First-principles data

Within PBE0, orthorhombic Er₂Ba₃P₄S₁₆ (space group Pbcn, no. 60) is found to have a V/N of 25.3 Å³ per atom. In experiments on it, the volume is 24.56 Å³/atom (293 K, diffraction).
Within BEEF-vdW, tetragonal SnCdTl₂Se₄ (space group I-42m, no. 121) is found to have a V/N of 30.8 Å³ per atom.